{"formula": "Al₃InAsSb₃", "sg": "R3m", "xc": "HSE06", "E_form [eV/atom]": -0.3}
{"formula": "ZnBaLiF₆", "sg": "P312", "xc": "revTPSS", "remark": "doubtful: it includes the strain energy of another functional's geometry", "E_form [eV/atom]": -2.7}
{"formula": "Pd₃Pt₆ScY₂", "sg": "C2/m", "xc": "PET-OMat-S (machine-learned potential)", "E_form [eV/atom]": -1.0}
{"formula": "PbSn₃Ba₂O₆", "sg": "P1", "xc": "LAK", "remark": "doubtful: it includes the strain energy of another functional's geometry", "E_form [eV/atom]": -2.0}
{"formula": "ZrCu₂Cl₆", "sg": "R3̄", "xc": "r2SCAN", "remark": "doubtful: it includes the strain energy of another functional's geometry", "E_form [eV/atom]": -1.4}
{"formula": "Cd₂MgSeTe₂", "sg": "Cm", "xc": "PET-MAD-S 1.6 (machine-learned potential)", "E_form [eV/atom]": -0.8}
{"formula": "SnCdMg₂Te₄", "sg": "P2/m", "xc": "HSE06", "E_form [eV/atom]": -0.6}
{"formula": "Al₆N₅As", "sg": "P31m", "xc": "PET-OMat-S (machine-learned potential)", "E_form [eV/atom]": -1.1}
{"formula": "CrMgCa₂O₆", "sg": "I4/m", "xc": "OFR2", "remark": "doubtful: it includes the strain energy of another functional's geometry", "E_form [eV/atom]": -2.5}
{"formula": "KCl₂", "sg": "I4/mmm", "xc": "r2SCAN", "E_form [eV/atom]": -1.5}
{"formula": "TiHf₂Se₄S₂", "sg": "C2/m", "xc": "rev-vdW-DF2", "remark": "doubtful: it includes the strain energy of another functional's geometry", "E_form [eV/atom]": -1.5}
{"formula": "Sr2HgP2", "sg": "I4/mmm", "xc": "r2SCAN", "E_form [eV/atom]": -1.0}
{"formula": "Sn₂PbMgTe₄", "sg": "P2/m", "xc": "mBEEF", "remark": "doubtful: it includes the strain energy of another functional's geometry", "E_form [eV/atom]": -0.4}
{"formula": "Li₃PO₄", "sg": "I4̄2m", "xc": "GAM", "E_form [eV/atom]": -2.2, "observed": "Li3PO4 (Pmn21): formation enthalpy -2096 kJ/mol, or -2.715 eV/atom (powder, 298.15 K, evaluated thermochemical data)"}
{"formula": "MgCa₂NSb", "sg": "P4/mmm", "xc": "r2SCAN", "E_form [eV/atom]": -1.1}
{"formula": "SnAlSc", "sg": "Cmcm", "xc": "r2SCAN", "E_form [eV/atom]": -0.4}
{"formula": "AlAsSiS", "sg": "P3m1", "xc": "HSE06+D3(BJ)", "E_form [eV/atom]": -0.6}
{"formula": "AlRu₃Ta₂", "sg": "Cmmm", "xc": "SevenNet-l3i5 (machine-learned potential)", "remark": "doubtful: it relaxed to a cell whose proportions differ from the given one's by over 8%", "E_form [eV/atom]": -0.5}
{"formula": "Cd₂BeSTe₂", "sg": "I4̄m2", "xc": "LDA", "E_form [eV/atom]": -0.4}
{"formula": "NiPtW₂", "sg": "Pmm2", "xc": "optB88-vdW", "E_form [eV/atom]": -0.1}
{"formula": "SnGe₂", "sg": "Imm2", "xc": "vdW-DF3-opt1", "E_form [eV/atom]": 0.0}
{"formula": "InLu₂YMg₂", "sg": "P3m1", "xc": "HSE06", "E_form [eV/atom]": -0.3}
{"formula": "Ba₂RbSbO", "sg": "P4/mmm", "xc": "r2SCAN", "E_form [eV/atom]": -1.7}
{"formula": "AlNi₂W", "sg": "P4/mmm", "xc": "r2SCAN", "E_form [eV/atom]": -0.3}
{"formula": "CuTi₄", "sg": "I4/mmm", "xc": "r2SCAN+SOC", "E_form [eV/atom]": 0.0}
{"formula": "Fe2P-type Pt₂Ge", "xc": "HSE06", "remark": "doubtful: it includes the strain energy of another functional's geometry", "E_form [eV/atom]": -0.5}
{"formula": "BaLi₂GeO₄", "sg": "I4̄2m", "xc": "SevenNet-l3i5 (machine-learned potential)", "E_form [eV/atom]": -2.2}
{"formula": "TiNiAl4", "sg": "Amm2", "xc": "rMS-RPBEl", "E_form [eV/atom]": -0.4}
{"formula": "TiNbSi", "sg": "I4/mmm", "xc": "r2SCAN+rVV10", "remark": "doubtful: it includes the strain energy of another functional's geometry", "E_form [eV/atom]": -0.7}
{"formula": "GaB₄P₅", "sg": "R3m", "xc": "TM", "E_form [eV/atom]": -0.2}
{"formula": "wolframite-type TaScO₄", "xc": "vdW-DF", "remark": "doubtful: it includes the strain energy of another functional's geometry", "E_form [eV/atom]": -3.4}
{"formula": "InLiTe₂", "sg": "P3m1", "xc": "WC", "E_form [eV/atom]": -0.5}